Simulation summary

[r2SCAN] Y2Ni3CuP4 (P-4m2): modulus of rigidity = 63.1 GPa, modulus of elasticity in tension = 165 GPa, Poisson's ratio = 0.31, ρ_calc = 6.22 g/cc, bulk modulus of elasticity = 144 GPa, universal anisotropy index (5G_V/G_R + K_V/K_R − 6) = 0.23
[r2SCAN] Al₃Sc₂Zn (R3̄m): modulus of rigidity = 73.3 GPa, modulus of elasticity in tension = 174 GPa, Poisson's ratio = 0.19, ρ_calc = 3.72 g/cc, bulk modulus of elasticity = 93.8 GPa, universal anisotropy index (5G_V/G_R + K_V/K_R − 6) = 0.02
[r2SCAN] F₆OSr₄ (P4₂/nmc): modulus of rigidity = 30.1 GPa, modulus of elasticity in tension = 79.0 GPa, Poisson's ratio = 0.31, ρ_calc = 4.13 g/cc, bulk modulus of elasticity = 70.1 GPa, universal anisotropy index (5G_V/G_R + K_V/K_R − 6) = 0.02
[r2SCAN+rVV10] LaSSn (P4/nmm): modulus of rigidity = 40.3 GPa, modulus of elasticity in tension = 102 GPa, Poisson's ratio = 0.26, ρ_calc = 6.05 g/cc, bulk modulus of elasticity = 70.1 GPa, universal anisotropy index (5G_V/G_R + K_V/K_R − 6) = 0.66
[r2SCAN] Pd5Au2Ga (I4/mmm): modulus of rigidity = 37.0 GPa, modulus of elasticity in tension = 104 GPa, Poisson's ratio = 0.40, ρ_calc = 13.4 g/cc, bulk modulus of elasticity = 171 GPa, universal anisotropy index (5G_V/G_R + K_V/K_R − 6) = 2.9
[r2SCAN+rVV10] P₂Pb₂Se₆ (P2₁/c): modulus of rigidity = 15.7 GPa, modulus of elasticity in tension = 41.2 GPa, Poisson's ratio = 0.31, ρ_calc = 6.06 g/cc, bulk modulus of elasticity = 35.8 GPa, universal anisotropy index (5G_V/G_R + K_V/K_R − 6) = 0.71; vs experiment: density = 6.1 g/cm³ (monoclinic, X-ray)
[r2SCAN+U] CoMg₆O₈ (Fm3̄m): modulus of rigidity = 114 GPa, modulus of elasticity in tension = 274 GPa, Poisson's ratio = 0.20, ρ_calc = 3.81 g/cc, bulk modulus of elasticity = 154 GPa, universal anisotropy index (5G_V/G_R + K_V/K_R − 6) = 0.05
[r2SCAN] TiRhAuZn (P4mm): modulus of rigidity = 51.6 GPa, modulus of elasticity in tension = 140 GPa, Poisson's ratio = 0.35, ρ_calc = 11.3 g/cc, bulk modulus of elasticity = 160 GPa, universal anisotropy index (5G_V/G_R + K_V/K_R − 6) = 0.93
[r2SCAN] CaPd6Ge4 (P-6m2): modulus of rigidity = 45.2 GPa, modulus of elasticity in tension = 123 GPa, Poisson's ratio = 0.36, ρ_calc = 8.92 g/cc, bulk modulus of elasticity = 142 GPa, universal anisotropy index (5G_V/G_R + K_V/K_R − 6) = 0.17
[r2SCAN+U] Bi₂FeGaO₆ (P1): modulus of rigidity = 46.0 GPa, modulus of elasticity in tension = 116 GPa, Poisson's ratio = 0.26, ρ_calc = 7.95 g/cc, bulk modulus of elasticity = 74.8 GPa, universal anisotropy index (5G_V/G_R + K_V/K_R − 6) = 1.4
[r2SCAN] Ga₄MnRh₅ (P4/mmm): modulus of rigidity = 90.0 GPa, modulus of elasticity in tension = 235 GPa, Poisson's ratio = 0.31, ρ_calc = 10.3 g/cc, bulk modulus of elasticity = 203 GPa, universal anisotropy index (5G_V/G_R + K_V/K_R − 6) = 0.02
[r2SCAN+rVV10] C₂₀H₁₈N₄NiO₆ (P1̄): modulus of rigidity = 11.7 GPa, modulus of elasticity in tension = 30.2 GPa, Poisson's ratio = 0.29, ρ_calc = 1.80 g/cc, bulk modulus of elasticity = 19.6 GPa, universal anisotropy index (5G_V/G_R + K_V/K_R − 6) = 5.0
[r2SCAN] AuCaNSr (Cmcm): modulus of rigidity = 32.9 GPa, modulus of elasticity in tension = 82.7 GPa, Poisson's ratio = 0.26, ρ_calc = 6.49 g/cc, bulk modulus of elasticity = 56.4 GPa, universal anisotropy index (5G_V/G_R + K_V/K_R − 6) = 0.18
[r2SCAN] Fe₃InSn₂ (P6/mmm): modulus of rigidity = 59.4 GPa, modulus of elasticity in tension = 148 GPa, Poisson's ratio = 0.25, ρ_calc = 7.94 g/cc, bulk modulus of elasticity = 98.1 GPa, universal anisotropy index (5G_V/G_R + K_V/K_R − 6) = 0.29
[r2SCAN] AuGaZr₆ (Pm3̄): modulus of rigidity = 59.1 GPa, modulus of elasticity in tension = 151 GPa, Poisson's ratio = 0.28, ρ_calc = 8.15 g/cc, bulk modulus of elasticity = 113 GPa, universal anisotropy index (5G_V/G_R + K_V/K_R − 6) = 0.26
[r2SCAN] SrPt2Zn9 (I41/amd): modulus of rigidity = 27.6 GPa, modulus of elasticity in tension = 75.8 GPa, Poisson's ratio = 0.37, ρ_calc = 9.08 g/cc, bulk modulus of elasticity = 97.2 GPa, universal anisotropy index (5G_V/G_R + K_V/K_R − 6) = 1.1
[r2SCAN+rVV10] NbSe₂Te₆W₃ (Pmm2): modulus of rigidity = 30.6 GPa, modulus of elasticity in tension = 74.1 GPa, Poisson's ratio = 0.21, ρ_calc = 8.75 g/cc, bulk modulus of elasticity = 35.3 GPa, universal anisotropy index (5G_V/G_R + K_V/K_R − 6) = 2.6
[r2SCAN] GaNi₆Se₂ (I4mm): modulus of rigidity = 61.2 GPa, modulus of elasticity in tension = 159 GPa, Poisson's ratio = 0.30, ρ_calc = 8.18 g/cc, bulk modulus of elasticity = 132 GPa, universal anisotropy index (5G_V/G_R + K_V/K_R − 6) = 0.09
[r2SCAN] phenakite-type LiO₄PZn: modulus of rigidity = 32.0 GPa, modulus of elasticity in tension = 85.5 GPa, Poisson's ratio = 0.34, ρ_calc = 3.41 g/cc, bulk modulus of elasticity = 86.4 GPa, universal anisotropy index (5G_V/G_R + K_V/K_R − 6) = 0.50
[r2SCAN+U] Co₂O₃ (Pbcn): modulus of rigidity = 182 GPa, modulus of elasticity in tension = 448 GPa, Poisson's ratio = 0.23, ρ_calc = 6.70 g/cc, bulk modulus of elasticity = 279 GPa, universal anisotropy index (5G_V/G_R + K_V/K_R − 6) = 0.14; vs experiment: Co2O3 (phase not stated): density = 5.18 g/cm³ (given as specific gravity)
[r2SCAN] TmMgGa (P-62m): modulus of rigidity = 56.6 GPa, modulus of elasticity in tension = 133 GPa, Poisson's ratio = 0.17, ρ_calc = 6.74 g/cc, bulk modulus of elasticity = 67.6 GPa, universal anisotropy index (5G_V/G_R + K_V/K_R − 6) = 0.20
[r2SCAN] AgPd₅Si (P4/mmm): modulus of rigidity = 51.3 GPa, modulus of elasticity in tension = 139 GPa, Poisson's ratio = 0.36, ρ_calc = 10.3 g/cc, bulk modulus of elasticity = 163 GPa, universal anisotropy index (5G_V/G_R + K_V/K_R − 6) = 0.53
[r2SCAN] Al₄CNi₁₂ (P4/mmm): modulus of rigidity = 92.3 GPa, modulus of elasticity in tension = 240 GPa, Poisson's ratio = 0.30, ρ_calc = 7.43 g/cc, bulk modulus of elasticity = 201 GPa, universal anisotropy index (5G_V/G_R + K_V/K_R − 6) = 0.50
[r2SCAN] AsHfNiZr (P2₁/m): modulus of rigidity = 89.4 GPa, modulus of elasticity in tension = 225 GPa, Poisson's ratio = 0.26, ρ_calc = 9.65 g/cc, bulk modulus of elasticity = 156 GPa, universal anisotropy index (5G_V/G_R + K_V/K_R − 6) = 0.30
[r2SCAN] Ga₂RhZr (Cmcm): modulus of rigidity = 64.2 GPa, modulus of elasticity in tension = 169 GPa, Poisson's ratio = 0.32, ρ_calc = 8.43 g/cc, bulk modulus of elasticity = 151 GPa, universal anisotropy index (5G_V/G_R + K_V/K_R − 6) = 0.72
[r2SCAN] CoFe₄V (P4/mmm): modulus of rigidity = 95.5 GPa, modulus of elasticity in tension = 240 GPa, Poisson's ratio = 0.26, ρ_calc = 7.78 g/cc, bulk modulus of elasticity = 166 GPa, universal anisotropy index (5G_V/G_R + K_V/K_R − 6) = 0.23
[r2SCAN] Fe₂PtRh (P4/mmm): modulus of rigidity = 98.1 GPa, modulus of elasticity in tension = 255 GPa, Poisson's ratio = 0.30, ρ_calc = 12.6 g/cc, bulk modulus of elasticity = 215 GPa, universal anisotropy index (5G_V/G_R + K_V/K_R − 6) = 1.0
[r2SCAN] Hf₂InV (P4/mmm): modulus of rigidity = 52.2 GPa, modulus of elasticity in tension = 136 GPa, Poisson's ratio = 0.30, ρ_calc = 10.9 g/cc, bulk modulus of elasticity = 116 GPa, universal anisotropy index (5G_V/G_R + K_V/K_R − 6) = 1.4
[r2SCAN+U] BaFe2F8 (C2): modulus of rigidity = 29.9 GPa, modulus of elasticity in tension = 77.6 GPa, Poisson's ratio = 0.29, ρ_calc = 4.35 g/cc, bulk modulus of elasticity = 61.4 GPa, universal anisotropy index (5G_V/G_R + K_V/K_R − 6) = 0.86
[r2SCAN] NiSb₂Sc₆ (P6̄2m): modulus of rigidity = 46.8 GPa, modulus of elasticity in tension = 117 GPa, Poisson's ratio = 0.25, ρ_calc = 4.80 g/cc, bulk modulus of elasticity = 78.3 GPa, universal anisotropy index (5G_V/G_R + K_V/K_R − 6) = 0.20
[r2SCAN] La₂N₃Zn₂ (C2/m): modulus of rigidity = 78.3 GPa, modulus of elasticity in tension = 195 GPa, Poisson's ratio = 0.25, ρ_calc = 7.01 g/cc, bulk modulus of elasticity = 128 GPa, universal anisotropy index (5G_V/G_R + K_V/K_R − 6) = 0.04
[r2SCAN] sillenite-type Bi₁₂GeO₂₀: modulus of rigidity = 33.1 GPa, modulus of elasticity in tension = 84.3 GPa, Poisson's ratio = 0.27, ρ_calc = 9.10 g/cc, bulk modulus of elasticity = 62.2 GPa, universal anisotropy index (5G_V/G_R + K_V/K_R − 6) = 0.55; vs experiment: shear modulus = 34.95 GPa (cubic, single crystal, 295 K, Hill average of single-crystal constants, adiabatic, resonance), Young's modulus = 82 GPa, Poisson's ratio = 0.28, density = 9.22 g/cm³, bulk modulus = 63 GPa (powder, synchrotron X-ray diffraction under pressure)